DD-RSH-CAM with spin-orbit coupling run on SnGa₄S₇ (Pc, #7), at the r²SCAN equilibrium geometry finished: calculated band gap = 3.77 eV; vs experiment: band gap = 3.1 eV